{"compound": "AlVTi2C2", "space_group": "P3m1", "method": "DFT (PBEsol)", "remark": "doubtful", "300 K lattice-scattering resistivity in the basal plane [μΩ·cm]": 28.16, "ρph(300 K) along c [μΩ·cm]": 121.1, "λe-ph": 0.180, "electron mean free path at 300 K [nm]": 9.367}
{"compound": "W3N2", "space_group": "R-3c", "method": "DFT (PBEsol)", "300 K lattice-scattering resistivity in the basal plane [μΩ·cm]": 65.64, "ρph(300 K) along c [μΩ·cm]": 103.7, "λe-ph": 1.228, "electron mean free path at 300 K [nm]": 1.994}
{"compound": "CdPd5P", "space_group": "P4/mmm", "method": "DFT (r2SCAN)", "300 K lattice-scattering resistivity in the basal plane [μΩ·cm]": 10.80, "ρph(300 K) along c [μΩ·cm]": 9.443, "λe-ph": 0.186, "electron mean free path at 300 K [nm]": 16.62}
{"compound": "HfZr2N3", "space_group": "P-6m2", "system": "on the lattice of HfNb2N3", "method": "DFT (r2SCAN)", "300 K lattice-scattering resistivity in the basal plane [μΩ·cm]": 24.12, "ρph(300 K) along c [μΩ·cm]": 9.335, "λe-ph": 0.423, "electron mean free path at 300 K [nm]": 7.946}
{"compound": "TiBC", "space_group": "P63/mmc", "system": "fixed ScBC cell", "method": "DFT (PBEsol)", "remark": "doubtful", "300 K lattice-scattering resistivity in the basal plane [μΩ·cm]": 57.67, "ρph(300 K) along c [μΩ·cm]": 55.22, "λe-ph": 2.160, "electron mean free path at 300 K [nm]": 1.345}
{"compound": "Al3IrRu4Ti2", "space_group": "P4mm", "method": "DFT (r2SCAN)", "300 K lattice-scattering resistivity in the basal plane [μΩ·cm]": 13.15, "ρph(300 K) along c [μΩ·cm]": 21.79, "λe-ph": 0.366, "electron mean free path at 300 K [nm]": 9.778}
{"compound": "AlB2-type ScB2", "measured": "resistivity 55 μΩ cm", "method": "DFT (r2SCAN)", "300 K lattice-scattering resistivity in the basal plane [μΩ·cm]": 8.388, "λe-ph": 0.317, "electron mean free path at 300 K [nm]": 13.53}
{"compound": "Sn2Mo3V3", "space_group": "R32", "system": "fixed V3Mo3Ge2 cell", "method": "DFT (PBEsol)", "300 K lattice-scattering resistivity in the basal plane [μΩ·cm]": 34.74, "ρph(300 K) along c [μΩ·cm]": 32.31, "λe-ph": 0.285, "electron mean free path at 300 K [nm]": 5.957}
{"compound": "Rh2PdAl3", "space_group": "P4/mmm", "method": "DFT (r2SCAN)", "300 K lattice-scattering resistivity in the basal plane [μΩ·cm]": 12.81, "ρph(300 K) along c [μΩ·cm]": 6.739, "λe-ph": 0.303, "electron mean free path at 300 K [nm]": 21.67}
{"compound": "LaAlGe", "space_group": "P6/mmm", "system": "on the lattice of LaGaGe", "measured": "unstrained LaAlGe (body-centred tetragonal, LaPtSi type, I41md): resistivity 68 μΩ cm (single crystal, 300 K)", "method": "DFT (PBEsol)", "300 K lattice-scattering resistivity in the basal plane [μΩ·cm]": 44.71, "ρph(300 K) along c [μΩ·cm]": 57.52, "λe-ph": 0.434, "electron mean free path at 300 K [nm]": 6.396}
{"compound": "PtCdAg2", "space_group": "P-6m2", "method": "DFT (r2SCAN)", "remark": "doubtful", "300 K lattice-scattering resistivity in the basal plane [μΩ·cm]": 4.877, "λe-ph": 0.261}
{"compound": "Al8YSr3", "space_group": "P3m1", "system": "fixed Ca3YAl8 cell", "method": "DFT (PBEsol)", "300 K lattice-scattering resistivity in the basal plane [μΩ·cm]": 28.77, "ρph(300 K) along c [μΩ·cm]": 27.50, "λe-ph": 0.383, "electron mean free path at 300 K [nm]": 6.358}
{"compound": "Pd", "space_group": "Fm-3m", "system": "-1.6% uniaxial deformation along [111]", "measured": "unstrained Pd (Fm-3m): resistivity 10.8 μΩ cm (bulk value), resistivity 10.7 μΩ cm (293 K)", "method": "DFT (PBEsol)", "300 K lattice-scattering resistivity in the basal plane [μΩ·cm]": 7.941, "ρph(300 K) along c [μΩ·cm]": 7.322, "λe-ph": 0.333, "electron mean free path at 300 K [nm]": 7.781}
{"compound": "hexagonal Pd2Ge", "space_group": "P-62m", "method": "DFT (r2SCAN)", "300 K lattice-scattering resistivity in the basal plane [μΩ·cm]": 18.10, "ρph(300 K) along c [μΩ·cm]": 14.03, "λe-ph": 0.310, "electron mean free path at 300 K [nm]": 10.86}
{"compound": "CaBa3", "space_group": "I4/mmm", "system": "fixed Ba3Sr cell", "method": "DFT (PBEsol)", "remark": "doubtful", "300 K lattice-scattering resistivity in the basal plane [μΩ·cm]": 113.7, "ρph(300 K) along c [μΩ·cm]": 107.3, "λe-ph": 0.389, "electron mean free path at 300 K [nm]": 3.836}
{"compound": "Zr2Si", "space_group": "P63/mmc", "measured": "Zr2Si (tetragonal, I4/mcm): resistivity 49.4 μΩ cm", "method": "DFT (r2SCAN)", "remark": "doubtful", "300 K lattice-scattering resistivity in the basal plane [μΩ·cm]": 75.75, "ρph(300 K) along c [μΩ·cm]": 21.14, "λe-ph": 0.163, "electron mean free path at 300 K [nm]": 10.09}
{"compound": "AlTaTi2C2", "space_group": "P3m1", "method": "DFT (r2SCAN)", "300 K lattice-scattering resistivity in the basal plane [μΩ·cm]": 28.93, "ρph(300 K) along c [μΩ·cm]": 84.34, "λe-ph": 0.265, "electron mean free path at 300 K [nm]": 9.489}
{"compound": "YLaMg", "space_group": "I4mm", "method": "DFT (PBEsol)", "remark": "doubtful", "300 K lattice-scattering resistivity in the basal plane [μΩ·cm]": 122.7, "ρph(300 K) along c [μΩ·cm]": 233.7, "λe-ph": 1.101, "electron mean free path at 300 K [nm]": 1.262}
{"compound": "Ni2AuPtSi2", "space_group": "P3m1", "method": "DFT (r2SCAN)", "300 K lattice-scattering resistivity in the basal plane [μΩ·cm]": 13.58, "ρph(300 K) along c [μΩ·cm]": 28.30, "λe-ph": 0.446, "electron mean free path at 300 K [nm]": 8.464}
{"compound": "ScP", "space_group": "P63/mmc", "method": "DFT (r2SCAN)", "300 K lattice-scattering resistivity in the basal plane [μΩ·cm]": 23.35, "ρph(300 K) along c [μΩ·cm]": 32.54, "λe-ph": 0.114, "electron mean free path at 300 K [nm]": 24.02}
{"compound": "CuSrGe", "space_group": "P-6m2", "method": "DFT (PBEsol)", "300 K lattice-scattering resistivity in the basal plane [μΩ·cm]": 17.43, "ρph(300 K) along c [μΩ·cm]": 107.7, "λe-ph": 0.451, "electron mean free path at 300 K [nm]": 5.977}
{"compound": "Pt3Ti", "space_group": "I4/mmm", "method": "DFT (r2SCAN)", "300 K lattice-scattering resistivity in the basal plane [μΩ·cm]": 25.36, "ρph(300 K) along c [μΩ·cm]": 13.89, "λe-ph": 0.294, "electron mean free path at 300 K [nm]": 8.482}
{"compound": "TaYB4", "space_group": "P6/mmm", "method": "DFT (r2SCAN)", "300 K lattice-scattering resistivity in the basal plane [μΩ·cm]": 6.915, "ρph(300 K) along c [μΩ·cm]": 13.31, "λe-ph": 0.207, "electron mean free path at 300 K [nm]": 24.23}
{"compound": "GaInTe2", "space_group": "P4/mmm", "system": "at a pressure of 3 GPa", "method": "DFT (r2SCAN)", "300 K lattice-scattering resistivity in the basal plane [μΩ·cm]": 23.45, "ρph(300 K) along c [μΩ·cm]": 21.63, "λe-ph": 0.787, "electron mean free path at 300 K [nm]": 7.222}